Simulation summary

Formula	Space group	measured	Theory	Result
Li2BrCl	I-42d	-	r2SCAN+rVV10	volume per atom 22.2 Å³/atom
vacancy-ordered double perovskite Cs2TeCl6	Fm-3m	optical gap 3.15 eV (powder, 300 K, UV-vis absorption)	HSEsol	calculated energy gap 3.39 eV